Calculated properties

Compound	Space group	Case	Functional	Computed band gap [eV]	measured
Ba$_2$SrCdS$_4$	Cmmm	-	HSE06	2.27	-
TiV2Sb	P42/mmc	-	PBEsol	0.00	-
InS	R$\bar{3}$m	+3% shear strain between [11-20] and [0001]	LDA	0.64	unstrained InS (Pnnm): band gap = 1.9 eV (single crystal, 300 K, optical measurements)
GeSiCSn	Cc	-	HSE06	0.47	-